DFT results

the (1 0 0) CdZn2Te3 surface (#119) (8.8 Å film) was studied in HSE06@PBE, where its calculated bandgap energy equals 2.42 eV.
A sheet of W2S3Se (Pm) (2 layers) was studied in HSE06@PBE, where its calculated bandgap energy equals 1.89 eV.
Within PBE0@PBE, a sheet of AlCl3 (C2/m) (1 layer) is found to have a calculated bandgap energy of 7.78 eV.
Within DFT-LDA, a thin film exposing the (010) face of ordered Ni2Ge0.5Si0.5 (about 10 Å thick (on the ordered crystal's own axes)) is found to have a calculated bandgap energy of 0.00 eV.
A sheet of TiS2 (P-3m1) (5 layers) was studied in WC, where its calculated bandgap energy equals 0.00 eV. Experiment gives TiS2 (P-3m1) a band gap of 1.0 eV (film, 1 layer, ARPES).
Within DFT (PBEsol), the (10-10) surface of RuNi2Si6 (P-3m1) (10.0 Å film) is found to have a calculated bandgap energy of 0.00 eV.
Within HSEsol, CsNa2BO3 (#59) is found to have a calculated bandgap energy of 4.79 eV.
A thin film exposing the (100) face of TiAl4 (about 11 Å thick ({210} on the underlying cubic axes), with Ga for the outermost Al) was studied in DFT (PBE), where its calculated bandgap energy equals 0.00 eV.
Within DFT (PBE), the (11-20) surface of Na3YCl6 (R-3) (10.5 Å film) is found to have a calculated bandgap energy of 4.30 eV.
The (11-20) surface of w-BN (P63mc) (6.4 Å film) was studied in HSE06@PBE, where its calculated bandgap energy equals 5.03 eV. Experiment gives bulk BN (hexagonal, P63/mmc) a band gap of 6.4 eV (approximate).
Within DFT-LDA, MnCl3 (#153) (remark: not the ground state; doubtful: the gap is so narrow that the bands may be crossed or inverted) is found to have a calculated bandgap energy of 0.10 eV.
Within DFT (PBEsol), the (1 1 0) NiAg2Al5 surface (#25) (4.7 Å film) is found to have a calculated bandgap energy of 0.00 eV.